First-principles data

According to RPBE, K2MnS2 [Ibam] has a largest spin moment on one atom of 4.027 μB. Experimentally, it has an ordered moment of 2.279 μB (orthorhombic K2MnS2 type, single crystal, for Mn, 4 K, single-crystal neutron diffraction).
At the PET-MAD-S 1.6 (machine-learned potential) level, the (001) facet of orthorhombic PtSi [Pnma] (8.9 Å thick film) shows a surface energy of 1.58 J/m².
At the DFT (PBE) level, the (101̄0) facet of hexagonal ZrN [P6₃/mmc] (8.3 Å thick film) shows a density of states within about 0.2 eV of the Fermi level of 0.390 states/eV per atom.
At the DFT (PBE) level, Ga substituting for Si in B20 RhSi [P213] (1 in 16) shows a lattice constant a of 4.729 Å, a mean distance from the doped site to its 7 nearest neighbours of 2.591 Å and a change in volume per atom of 0.761 %.
According to DFT (PBEsol), Hf replacing La (Hf_La) in tetragonal KLaTi₂O₆ [P4/mmm] (substitution level 1/4) (remark: doubtful: the cell's symmetry or starting geometry may have kept it from a lower structure) has a substitution energy of 2.86 eV.
According to DFT (PBE), monoclinic WMoSi₄ [C2/m] has a volume of 13.7 Å³ per atom.
According to hybrid DFT (HSE06), the (010) surface of BaPSe3 [P21/c] (16.3 Å film) has a computed band gap of 0.00 eV.
According to DFT (LDA), a sheet of GaB3N3As [Cm] (2 layers) has a cleavage energy of 0.28 J/m².
According to DFT (r2SCAN), a free-standing 2D crystal of trigonal WSTe [P3̄m1] (1 monolayer) (remark: doubtful) has an ionization energy of 5.95 eV.
According to DFT (LDA), Ga2InN3 [P21/m] (remark: doubtful) has a density of states within about 0.4 eV of the Fermi level of 0.014 states/eV per atom.
At the DFT (LDA) level, a free-standing 2D crystal of monoclinic Sn₅S₉Se [Cm] (1 monolayer) (remark: doubtful) shows an electron affinity of 5.42 eV.
According to DFT (PBEsol), a free-standing 2D crystal of ZrSnS₄ has an electron affinity of 6.33 eV.